Calculations on BiNi2Tb5 (space group #140) with GGA-PBE yield a cell length a of 7.737 Å and a length of lattice vector c of 13.52 Å.

With GGA-PBE, we obtain for melilite-type Ba2CoO7Si2 (+4.5% shear deformation between [110] and [001]) a maximum local spin moment of 2.697 μB.

Calculations on Hg2SSe (space group #156) with PET-OMAD-S (machine-learned potential) yield a lowest zone-center optical phonon frequency (negative if imaginary) of 20.39 1/cm.

With r²SCAN, we obtain for CdZn3O4 (space group Amm2) a hole effective mass (harmonic mean over directions) of 0.398 m0.

With r²SCAN, we obtain for CNNbV (space group #25) a formation energy from the elements of -0.85 eV/atom.

With MACE-MPA-0 (machine-learned potential), we obtain for MgO3Si (space group #155) a lowest zone-center optical phonon frequency (negative if imaginary) of 203.8 1/cm.

With GGA-PBE, we obtain for Zr2Pd5Zn5 (space group Cm) (-0.8% biaxial strain in the (001) plane) a computed VBM–CBM gap of 0.00 eV.

Calculations on MgZn (space group P-6m2) with PBE+D4 yield a DOS within ~0.2 eV of E_F of 0.314 states/eV per atom and an avg. Fermi velocity v_F of 10.76 10⁵ m/s.

When HgTe (F-43m) is measured, the band gap is 0 eV (a semimetal, at an unstated temperature). Calculations on HgTe (space group #194) with GGA-PBE yield a computed VBM–CBM gap of 0.00 eV.

Calculations on BaCaZr2O6 (space group I-42m) with DFT-LDA yield a m_e* of 1.00 m0.

With GGA-PBE, we obtain for a nanosheet of GeHfSiTe8Zr (uniaxial Δa/a_0 = -1%, with a the shortest lattice vector) a computed lowest direct bandgap of 0.664 eV.

Experimentally, unstrained AgCl (Fm-3m) has a band gap of 3.33 eV. With r²SCAN, we obtain for rocksalt AgCl ([001] axis strained uniaxially by +3%) a computed VBM–CBM gap of 1.35 eV.

Calculations on CoNi3Si8 (space group #47) ((001) plane strained biaxially by +1%) with DFT-LDA yield a DOS within ~0.4 eV of E_F of 0.227 states/eV per atom.

Calculations on CGeSi2 (space group #31) ((001) plane strained biaxially by -1.5%) with GGA-PBE yield a cell length a of 3.386 Å, a lattice constant b of 7.060 Å, a length of lattice vector c of 4.963 Å, a density of 3.942 g/cm3, a mean nearest-neighbor separation of 2.019 Å and a smallest first-neighbour distance of carbon of 1.907 Å.

With GGA-PBE, we obtain for InSn (space group #12) a formation energy from the elements of 0.05 eV/atom.

With GGA-PBEsol, we obtain for ScAlO3 (space group I4/mcm) (remark: doubtful) a hole effective mass (harmonic mean over directions) of 1.091 m0.

With HSE06+D3(BJ), we obtain for a sheet of CdSiCl6 a computed VBM–CBM gap of 5.18 eV.

With SevenNet-0 (machine-learned potential), we obtain for F4HgZn (space group #65) (remark: without LO-TO splitting) a highest Γ-point phonon frequency of 443 1/cm.

With r²SCAN, we obtain for Ge2SSe (space group Pmn21) (remark: doubtful: it includes the strain energy of another functional's geometry) a formation energy from the elements of -0.23 eV/atom.

Calculations on a nanosheet of AsSe3Sn (+1.2% in-plane uniaxial strain perpendicular to the shortest lattice vector) with r²SCAN yield a conduction band minimum below the vacuum level of 4.51 eV.

With r²SCAN, we obtain for As3O12RbSn2 (space group #148) a computed lowest direct bandgap of 3.373 eV.

Calculations on Br6ScV (space group #162) ([1-100] axis strained uniaxially by +1%) with rVV10 yield a DOS within ~0.2 eV of E_F of 0.733 states/eV per atom, a spin polarisation in the vicinity of the Fermi level of 100 %, a maximum local spin moment of 1.822 μB, a strain energy per atom of 0.191 meV/atom and a uniaxial stress σ (positive in tension) of 0.219 GPa.

With GGA-PBEsol, we obtain for HfSi4TiW2 (space group #6) ((001) plane strained biaxially by +1%) a cell length a of 4.918 Å, a lattice constant b of 4.054 Å, a length of lattice vector c of 6.032 Å, a density of 9.756 g/cm3, a mean nearest-neighbor separation of 2.551 Å and a smallest first-neighbour distance of titanium of 2.616 Å.

Measurements on SeSn (Fm-3m) find a volume of 27.27 Å³/atom (diffraction). Calculations on rocksalt SeSn (space group #225) with LAK yield an average volume per atom of 29.4 Å³ per atom.